Computed values

Within PBEsol, TiVGe in I4/mmm (+1% uniaxial deformation along [100]) is found to have a density of states N(E) averaged over approximately EF ± 0.2 eV of 0.565 states/eV per atom, an E_strain of 0.179 meV atom⁻¹ and a uniaxial stress (+ tensile, − compressive) of 0.407 GPa.

Nb2Si in I4/mcm was studied in PBEsol, where its average volume per atom equals 16.0 Å³/atom.

Sn3Pb5O12 in P1 (+1% biaxial strain in (001), no Poisson relaxation) was studied in r²SCAN, where its mean nearest-neighbour distance equals 2.126 angstrom, its min. O–1NN distance equals 2.014 angstrom and its maximum first-shell O–neighbour separation r_max equals 2.361 angstrom.

ZnPtSn in F-43m was studied in LDA, where its second-order elastic constant C44 equals 29.08 GPa, its Poisson's ratio (Voigt–Reuss–Hill average) equals 0.414, its polycrystalline longitudinal sound velocity equals 3.846 km s⁻¹, its transverse sound velocity vt of the polycrystalline aggregate equals 1.472 km s⁻¹ and its Debye temperature ΘD from the average sound velocity equals 186.6 K.

Ba3Cu2AgO6 in C2/m was studied in r²SCAN, where its average volume per atom equals 15.7 Å³/atom.

tetragonal SRO in I4/mcm ((110)-plane biaxial strain: -1%) was studied in HSE06, where its net magnetization equals 0.40 Bohr magnetons per atom. Experimentally, unstrained SrRuO3 (perovskite) has a saturation moment per atom of 0.32 μB (approximate, ground state).

gallium(III) arsenide in P42/mnm was studied in PET-OMAD-S (machine-learned potential), where its average volume per atom equals 24.0 Å³/atom. Experimentally, GaAs (F-43m) has a volume of 22.59 Å³/atom (diffraction).

Ba2Nb2O7 in C2/m (at a pressure of 4 GPa) was studied in SevenNet-l3i5 (machine-learned potential), where its average volume per atom equals 18.4 Å³/atom.

Within WC, AgGePSe in R3m is found to have a computed band gap of 0.00 eV.

ordered PbGe0.6Si0.4 in R3m was studied in HSE06, where its computed band gap equals 0.00 eV.

MgGeSe2 in R-3m was studied in PET-OMat-S (machine-learned potential), where its average volume per atom equals 22.1 Å³/atom.

KNaTeBr6 in P312 was studied in PBEsol, where its formation enthalpy equals -1.09 eV/atom.

Within r²SCAN, YPt2In in Fm-3m is found to have a formation enthalpy of -1.00 eV/atom.

Ga7P4Sb3 in R3m was studied in PET-OMAD-S (machine-learned potential), where its lowest zone-center optical phonon frequency (negative if imaginary) equals 29.31 cm^-1, its mean κ_lat (T = 300 K) equals 11.79 W m-1 K-1, its κL perpendicular to c at 300 K equals 13.57 W m-1 K-1, its lattice thermal conductivity κL along c at 300 K equals 8.237 W m-1 K-1 and its κl,avg (300 K, no isotope scattering) equals 12.02 W m-1 K-1.

Within r²SCAN, wurtzite ZnS in P63mc is found to have a unit-cell edge length a of 3.804 angstrom, a c lattice constant of 6.245 angstrom, a D_calc of 4.134 g/cm^3, a mean nearest-neighbour distance of 2.333 angstrom, a min. S–1NN distance of 2.333 angstrom and a maximum first-shell S–neighbour separation r_max of 2.335 angstrom. As measured, it has a = 3.811, c = 6.234 Å (wurtzite, from (10-10) surface unit mesh, LEED intensity analysis) and a density of 4.09 g/cm³ (wurtzite 2H, X-ray density).

lithium aluminum oxide in I-42d was studied in vdW-DF, where its average volume per atom equals 10.7 Å³/atom. Experimentally, LiAlO2 (P41212) has a volume of 10.52 Å³/atom (diffraction).

CaPdAlSi2 in I-4m2 ((100)-plane biaxial strain: +1.2%) was studied in SevenNet-l3i5 (machine-learned potential), where its average volume per atom equals 18.0 Å³/atom.

ordered V2Si0.5Sn0.5C in P-6m2 (in the unit cell of V4GaSnC2) was studied in r²SCAN, where its density of states N(E) averaged over approximately EF ± 0.2 eV equals 0.705 states/eV per atom.

Within HSE06, ordered In0.4Ga0.6P0.4As0.6 in Imm2 ((001)-plane biaxial strain: -1%) is found to have a unit-cell edge length a of 4.018 angstrom, a lattice parameter b of 4.036 angstrom, a c lattice constant of 29.25 angstrom, a D_calc of 5.079 g/cm^3, a mean nearest-neighbour distance of 2.450 angstrom and a min. Ga–1NN distance of 2.400 angstrom.

Within HSE12s, Ni5Al3 in Cmmm is found to have a density of states N(E) averaged over approximately EF ± 0.2 eV of 0.302 states/eV per atom.

Within r²SCAN+SOC, ordered CdS0.25Te0.25Se0.5 in Pc (remark: doubtful: it includes the strain energy of another functional's geometry) is found to have a formation enthalpy of -0.71 eV/atom.

Co8N in Fm-3m was studied in r²SCAN, where its density of states N(E) averaged over approximately EF ± 0.2 eV equals 0.765 states/eV per atom, its spin polarization near EF equals -68.08 % and its largest local spin magnetic moment μ_spin equals 2.087 μB.

Within evGW@r²SCAN, ordered Sc0.75In0.25N in I4/mmm (at a pressure of 3 GPa) is found to have a computed band gap of 1.93 eV.

HfMoS3Te in P3m1 (at a pressure of 3 GPa) was studied in r²SCAN+D3(BJ), where its lowest zone-center optical phonon frequency (negative if imaginary) equals 30.34 cm^-1.